DFT results

r2SCAN gives orthorhombic Ga5PAsSb3 (Imm2) a frequency of the lowest Γ-point optical mode (negative values denote imaginary frequencies) of 49.66 1/cm, an average lattice thermal conductivity at 300 K of 17.56 W/m-K and a Tr(κ_L)/3 at 300 K with zero isotopic mass variance of 17.89 W/m-K. HSE06+D3(BJ) gives monoclinic C2I4S2 (P21/c) a calculated direct band gap of 2.558 eV and a hole effective mass (harmonic mean over directions) of 0.754 m_e. MACE-MPA-0 (machine-learned potential) gives hexagonal Hf2CrN (P63/mmc) (remark: not the ground state) an enthalpy of formation of -0.65 eV per atom. r2SCAN gives rock-salt magnesium telluride (biaxially strained by +1% in the (001) plane) an energy relative to the unstrained structure of 1.679 meV per atom and an average in-plane stress (tensile positive) of 1.004 GPa. revPBE0 predicts that delafossite LaCuO2 has an average volume per atom of 18.3 Å^3/atom. Experiment gives it a volume of 18.10 Å³/atom (diffraction). LDA gives tetragonal MgCdZn2S4 (P-42m) (biaxially strained by -2% in the (001) plane) (remark: without LO-TO splitting) a maximum zone-center phonon frequency (no LO-TO splitting) of 386 1/cm. HSE06 gives tetragonal Cd3ZnTe4 (I-42m) a calculated direct band gap of 1.620 eV. LDA gives orthorhombic Hf3TaCN3 (Pmmm) a calculated E_gap of 0.00 eV. PET-OMAD-S (machine-learned potential) gives hexagonal SrCaNI (P63mc) a second-order elastic constant C44 of 25.65 GPa, a ν (Hill average) of 0.245, a polycrystalline longitudinal sound velocity of 4.377 km/s, a transverse elastic wave velocity in the polycrystal of 2.545 km/s and a θ_D from the mean sound velocity of 291.6 K. LDA predicts that titanium mononitride (TiN) (sheared by +2.4% between the [001] and [110] axes) has an average DOS within approximately ±0.2 eV of the Fermi level of 0.414 states/eV per atom and an average Fermi velocity of 7.088 10⁵ m/s. PBEsol gives hexagonal SnWS2Te2 (P-6m2) a calculated E_gap of 0.00 eV. r2SCAN gives rhombohedral CaLa2SnO6 (R3) (remark: without LO-TO splitting) a maximum zone-center phonon frequency (no LO-TO splitting) of 639 1/cm. r2SCAN gives tetragonal MnFe2Ni (P4/mmm) (under 2.5 GPa) a magnetic moment per atom of 2.49 μ_B/atom. WC gives orthorhombic nickel monosilicide (NiSi) (Pmmn) an average DOS within approximately ±0.2 eV of the Fermi level of 0.233 states/eV per atom and an average Fermi velocity of 4.614 10⁵ m/s. LDA predicts that CuAu-I-type MnNi has an average DOS within approximately ±0.2 eV of the Fermi level of 0.974 states/eV per atom, an average Fermi velocity of 3.068 10⁵ m/s, a near-E_F spin polarization of -39.40 % and a maximum site-projected spin moment of 3.270 Bohr magnetons. HSE06 predicts that monoclinic Ga2AlSbAs2 (Cm) has a calculated E_gap of 1.35 eV. PBEsol predicts that monoclinic Ag2B2SeTe3 (C2) (remark: doubtful) has a static ε_r of 12.7. PBEsol predicts that tetragonal Sc2AlSi2 (P4/mbm) has an average volume per atom of 17.0 Å^3/atom. PET-OMAD-S (machine-learned potential) gives orthorhombic ZnSnAsSb (I212121) a VRH shear modulus G of 23.25 GPa, an aggregate Young's modulus Y (VRH) of 60.50 GPa, a ν (Hill average) of 0.301, a polycrystalline longitudinal sound velocity of 3.798 km/s, a transverse elastic wave velocity in the polycrystal of 2.026 km/s and a θ_D from the mean sound velocity of 222.1 K. PBEsol+D3(BJ) predicts that rhombohedral Ga3Al3B2P8 (R3m) (remark: doubtful: it includes the strain energy of another functional's geometry) has an enthalpy of formation of -0.25 eV per atom. r2SCAN gives ZrWIr6 (P4/mmm) an electron-phonon resistivity at 300 K of 9.2 μΩ-cm. r2SCAN gives NaScTi2O6 (R3) a static ε_r of 31.0. HSEsol predicts that γ-cuprous bromide (F-43m) has an average volume per atom of 22.2 Å^3/atom. In experiments on it, the volume is 23.09 Å³/atom (diffraction). PBEsol+SOC gives orthorhombic NbRuIrCo (Pmmm) (biaxially strained by -1.6% in the (001) plane) an average DOS within approximately ±0.2 eV of the Fermi level of 0.868 states/eV per atom and an average Fermi velocity of 3.888 10⁵ m/s. HSE06 gives monoclinic CaSr4Se3S2 (Cm) a calculated direct band gap of 3.556 eV. LDA gives monoclinic Ba2Cu2STeSe (Cm) a calculated E_gap of 0.89 eV. PBEsol gives Ga2AlN3 (I-4m2) (at 2.5 GPa) a frequency of the lowest Γ-point optical mode (negative values denote imaginary frequencies) of 174.4 1/cm, an average lattice thermal conductivity at 300 K of 124.9 W/m-K, a κ_L perpendicular to c at 300 K of 142.2 W/m-K and a Tr(κ_L)/3 at 300 K with zero isotopic mass variance of 137.2 W/m-K. PET-OMat-S (machine-learned potential) gives NbNiSn (P63/mmc) a second-order elastic constant C44 of 70.88 GPa, a ν (Hill average) of 0.326, a polycrystalline longitudinal sound velocity of 5.051 km/s, a transverse elastic wave velocity in the polycrystal of 2.565 km/s and a θ_D from the mean sound velocity of 335.7 K. r2SCAN predicts that MoPt3 (Pmmn) (+1.6% biaxial strain in the (100) plane) has a frequency of the lowest Γ-point optical mode (negative values denote imaginary frequencies) of 79.52 1/cm. r2SCAN predicts that gallium antimonide (GaSb) (biaxially strained by +1% in the (001) plane) (remark: without LO-TO splitting) has a maximum zone-center phonon frequency (no LO-TO splitting) of 220 1/cm. As measured, GaSb (F-43m) has a highest zone-centre phonon of 226 cm⁻¹ (by Raman scattering, on a bulk sample). PET-OMat-S (machine-learned potential) gives BeHg3Te4 (I-42m) a highest Γ-point phonon frequency of the simulation cell of 401.1 1/cm. r2SCAN predicts that Al3Rh3NiPd2Zn3 (Imm2) (remark: doubtful: the cell and its end members may not have kept one structure) has an energy of mixing ΔE_mix (reference states: AlRhPdZn and AlRhNiZn, both in space group F-43m) of 2.522 meV per atom.